DFT results

We ran DFT (r2SCAN) on Y2NiInGe5 in Amm2 and found that its bulk modulus is 84 GPa.
When orthorhombic LaIr in Cmcm is calculated with DFT (r2SCAN), the bulk modulus is 94 GPa.
When TiMoTc in Cmcm is calculated with r²SCAN+rVV10, the bulk modulus is 238 GPa.
When cubic Mg3Bi2 in Ia-3 is calculated with DFT (r2SCAN), the bulk modulus is 36 GPa. As measured, Mg3Bi2 (trigonal CaAl2Si2-type, P-3m1) has a bulk modulus of 37 GPa (300 K, equation of state fit to powder XRD).
When monoclinic Th2Zr3Si4 in P2_1/c is calculated with DFT (r2SCAN), the bulk modulus is 121 GPa.
We ran DFT (r2SCAN) on orthorhombic La2Ni2Si in Immm and found that its bulk modulus is 71 GPa.
We ran r²SCAN+rVV10 on tetragonal TiPd6Bi in P4/mmm and found that its bulk modulus is 170 GPa.
When cubic Al8BiAs7 in F-43m is calculated with DFT (r2SCAN), the bulk modulus is 70 GPa.